Computed values

hexagonal YbAgGe (P-62m, #189) / HSEsol / magnetization M 0.00 μ_B/atom
C15 GdFe2 / r2SCAN0 / magnetization M 1.08 μ_B/atom; vs experimental value: saturation moment per atom 1.18 μB (C15 Laves phase)
D03 Fe3Si / DFT-PBEsol / magnetization M 1.18 μ_B/atom; vs experimental value: saturation moment per atom 1.2 μB (saturation magnetization)
potassium blue bronze (K3Mo10O30) / r2SCANh / magnetization M 0.02 μ_B/atom
trigonal SrMn2As2 (P-3m1, #164) / rVV10 (remark: in its own antiferromagnetic order) / magnetization M 0.00 μ_B/atom
orthorhombic Fe2TiO4 (Imma, #74) / BEEF-vdW / magnetization M 0.01 μ_B/atom; vs experimental value: Fe2TiO4 (spinel, Fd-3m): saturation moment per atom 0.0514 μB
Heusler Rh2MnGe / revPBE (remark: in its own antiferromagnetic order) / magnetization M 0.00 μ_B/atom; vs experimental value: saturation moment per atom 1.07 μB (L21, spontaneous magnetisation at 4.2 or 5 K)
antiperovskite MgNi3C / r2SCAN+D3 / magnetization M 0.11 μ_B/atom
rhombohedral Ni3S2 (R32, #155) / PBE0 / magnetization M 0.00 μ_B/atom
hexagonal Ce3Ga3Ge2O10S3 (P-62c, #190) / vdW-DF-cx / magnetization M 0.14 μ_B/atom
D03-ordered Fe3Al / r2SCANh / magnetization M 2.03 μ_B/atom; vs experimental value: saturation moment per atom 1.3 μB
hexagonal Zr5Ge3 (P63/mcm, #193) / rVV10 / magnetization M 0.00 μ_B/atom
monoclinic Mo2S3 (P21/m, #11) / r2SCAN-L / magnetization M 0.03 μ_B/atom
orthorhombic Ba4Ru3O10 (Cmce, #64) / MS2 / magnetization M 0.24 μ_B/atom
cubic FeO (Fm-3m, #225) / DFT-r2SCAN / magnetization M 2.00 μ_B/atom
L21 Cu2NiSn / BLYP / magnetization M 0.00 μ_B/atom
monoclinic Li3NiCoMnO6 (C2, #5) / DFT-HSE06 (remark: in its own antiferromagnetic order) / magnetization M 0.00 μ_B/atom
Nb / revPBE+D3 / magnetization M 0.00 μ_B/atom
C15 Laves phase CeIr2 / B3LYP / magnetization M 0.31 μ_B/atom
hexagonal PbTaSe2 (P-6m2, #187) / revTPSS / magnetization M 0.00 μ_B/atom
spinel LiTi2O4 (Fd-3m, #227) / revPBE / magnetization M 0.00 μ_B/atom
chalcopyrite AgFeSe2 / DFT-HSE06 (remark: in its own antiferromagnetic order) / magnetization M 0.00 μ_B/atom
hexagonal Pd2Si / HSEsol / magnetization M 0.00 μ_B/atom
cubic CePt2 (Fd-3m, #227) / PBE0 (remark: in its own antiferromagnetic order) / magnetization M 0.00 μ_B/atom